Computed values

crystal, symmetry, case, method, remark, result, measured
Zr2NiAl8, P4/mmm, -, r2SCAN, -, lattice parameter a 4.096 Å; unit-cell parameter c 10.78 Å; density 4.197 g/cm3; average nearest-neighbor distance ⟨d_NN⟩ 2.666 Å, -
ScAgSSe, Cm, (010) plane strained biaxially by -3%, r2SCAN, -, lattice parameter a 6.484 Å; unit-cell edge length b 3.890 Å; unit-cell parameter c 6.397 Å; density 5.457 g/cm3; average nearest-neighbor distance ⟨d_NN⟩ 2.601 Å; shortest center-to-vertex distance in the Ag coordination polyhedron 2.628 Å, -
Al5P2As3, I-4m2, -1% biaxial strain in the (110) plane, r2SCAN, -, lattice parameter a 3.959 Å; unit-cell parameter c 27.68 Å; density 3.228 g/cm3; average nearest-neighbor distance ⟨d_NN⟩ 2.410 Å; shortest center-to-vertex distance in the Al coordination polyhedron 2.382 Å; first-shell Al bond distance (max.) 2.438 Å, -
ordered BeZnTe0.5Se1.5, Pm, -, r2SCAN, -, lattice parameter a 6.447 Å; unit-cell edge length b 3.882 Å; unit-cell parameter c 6.785 Å; density 5.019 g/cm3; average nearest-neighbor distance ⟨d_NN⟩ 2.337 Å; lattice parameter β (conventional cell) 90.42 deg, -
ordered Mg0.5Cd0.25Hg0.25Te, Pm, -, PBEsol, -, lattice parameter a 7.830 Å; unit-cell edge length b 4.594 Å; unit-cell parameter c 7.879 Å; density 5.413 g/cm3; average nearest-neighbor distance ⟨d_NN⟩ 2.802 Å; lattice parameter β (conventional cell) 109.3 deg, -
Ta2NiAl3, P6_3/mmc, pressure: 20 GPa, r2SCAN, -, lattice parameter a 4.930 Å; unit-cell parameter c 7.587 Å; density 10.43 g/cm3; average nearest-neighbor distance ⟨d_NN⟩ 2.508 Å; shortest center-to-vertex distance in the Ta coordination polyhedron 2.767 Å; first-shell Ta bond distance (max.) 3.026 Å, -
Mg2CdZnSe4, Cm, +0.8% biaxial strain in the (001) plane, r2SCAN, -, lattice parameter a 15.60 Å; unit-cell edge length b 4.222 Å; unit-cell parameter c 7.221 Å; density 4.297 g/cm3; average nearest-neighbor distance ⟨d_NN⟩ 2.531 Å; shortest center-to-vertex distance in the Zn coordination polyhedron 2.477 Å, -
Ir4PdAuZn6, I4/mmm, [001] axis strained uniaxially by +2%, r2SCAN, -, lattice parameter a 4.276 Å; unit-cell parameter c 18.31 Å; density 14.53 g/cm3; average nearest-neighbor distance ⟨d_NN⟩ 2.603 Å; shortest center-to-vertex distance in the Au coordination polyhedron 2.685 Å; first-shell Au bond distance (max.) 3.067 Å, -
VNi5, C2/m, -, r2SCAN, -, lattice parameter a 7.887 Å; unit-cell edge length b 3.456 Å; unit-cell parameter c 4.979 Å; density 8.912 g/cm3; average nearest-neighbor distance ⟨d_NN⟩ 2.447 Å; lattice parameter β (conventional cell) 109.0 deg, -
OsOCl2, Immm, -, r2SCAN+D3(BJ), -, lattice parameter a 3.591 Å; unit-cell edge length b 3.686 Å; unit-cell parameter c 11.13 Å; density 6.250 g/cm3; average nearest-neighbor distance ⟨d_NN⟩ 2.117 Å, a = 3.575 Å (on the paper's own axes)
PtCu, P4mm, -, r2SCAN, -, lattice parameter a 2.755 Å; unit-cell parameter c 10.61 Å; density 16.00 g/cm3; average nearest-neighbor distance ⟨d_NN⟩ 2.577 Å, "PtCu (hongshiite, R-3m): density = 15.75 g/cm³"
WAlO4, C2/m, (010) plane strained biaxially by -0.5%, HSE06, -, lattice parameter a 9.051 Å; unit-cell edge length b 5.726 Å; unit-cell parameter c 4.530 Å; density 7.783 g/cm3; average nearest-neighbor distance ⟨d_NN⟩ 1.889 Å; shortest center-to-vertex distance in the W coordination polyhedron 1.893 Å, "WAlO4 (C2/m): a = 9.069, b = 5.705, c = 4.541 Å (X-ray diffraction, on the paper's own axes); unstrained WAlO4 (C2/m): density = 7.69 g/cm³ (single crystal)"
In2AlNAs2, I-4m2, (001) plane strained biaxially by +0.5%, r2SCAN, -, lattice parameter a 3.982 Å; unit-cell parameter c 16.56 Å; density 5.319 g/cm3; average nearest-neighbor distance ⟨d_NN⟩ 2.349 Å; shortest center-to-vertex distance in the N coordination polyhedron 2.263 Å; first-shell N bond distance (max.) 2.263 Å, -
FrCsAt2, P4/mmm, +1.6% biaxial strain in the (001) plane, r2SCAN, -, lattice parameter a 6.839 Å; unit-cell parameter c 4.721 Å; density 5.835 g/cm3; average nearest-neighbor distance ⟨d_NN⟩ 4.155 Å; shortest center-to-vertex distance in the At coordination polyhedron 4.155 Å; first-shell At bond distance (max.) 4.155 Å, -
ZrGa2Al, P4/mmm, -, PBEsol, -, lattice parameter a 4.089 Å; unit-cell parameter c 3.999 Å; density 6.399 g/cm3; average nearest-neighbor distance ⟨d_NN⟩ 2.860 Å, -
ScNb2Mn3, P4/mmm, pressure: 4 GPa, r2SCAN, "doubtful: the cells may be in different spin or electronic states, so their differences needn't come from the stated change", lattice parameter a 3.213 Å; unit-cell parameter c 9.552 Å; density 6.660 g/cm3; average nearest-neighbor distance ⟨d_NN⟩ 2.698 Å; shortest center-to-vertex distance in the Nb coordination polyhedron 2.613 Å; first-shell Nb bond distance (max.) 2.755 Å, -
LiSeAsS, Pm, -, PBEsol, -, lattice parameter a 3.811 Å; unit-cell edge length b 3.728 Å; unit-cell parameter c 5.548 Å; density 4.069 g/cm3; average nearest-neighbor distance ⟨d_NN⟩ 2.394 Å; lattice parameter β (conventional cell) 93.09 deg, -
Sr2ZnO2Br2, C2/m, (100) plane strained biaxially by -1%, r2SCAN, -, lattice parameter a 11.54 Å; unit-cell edge length b 3.976 Å; unit-cell parameter c 7.785 Å; density 4.729 g/cm3; average nearest-neighbor distance ⟨d_NN⟩ 2.356 Å; shortest center-to-vertex distance in the O coordination polyhedron 1.794 Å, -
ScRhNiZn, F-43m, -, r2SCAN, -, lattice parameter a 6.089 Å; density 8.000 g/cm3; average nearest-neighbor distance ⟨d_NN⟩ 2.637 Å, -
Ti3C2Ge, P63/mmc, -0.8% biaxial strain in the (0001) plane, r2SCAN, -, lattice parameter a 3.066 Å; unit-cell parameter c 17.88 Å; density 5.482 g/cm3; average nearest-neighbor distance ⟨d_NN⟩ 2.208 Å; shortest center-to-vertex distance in the C coordination polyhedron 2.079 Å; first-shell C bond distance (max.) 2.187 Å, "unstrained Ti3C2Ge (P63/mmc): a = 3.07, c = 17.76 Å, density = 5.55 g/cm³"
WO3, P-421m, -0.75% biaxial strain in the (001) plane, PBEsol, -, lattice parameter a 7.518 Å, -
BeHgZn2S4, R3m, -, r2SCAN, -, lattice parameter a 3.784 Å; unit-cell parameter c 38.05 Å; density 4.948 g/cm3; average nearest-neighbor distance ⟨d_NN⟩ 2.266 Å, -
ordered Mg0.2Zn0.8S0.8Te0.2, R3m, -, r2SCAN, -, lattice parameter a 3.956 Å; unit-cell parameter c 48.46 Å; density 4.108 g/cm3; average nearest-neighbor distance ⟨d_NN⟩ 2.375 Å, -
BaHfN2, P4/nmm, -, r2SCAN, -, lattice parameter a 4.122 Å; unit-cell parameter c 8.397 Å; density 8.003 g/cm3; average nearest-neighbor distance ⟨d_NN⟩ 2.228 Å, "a = 4.128, c = 8.382 Å (powder, diffraction)"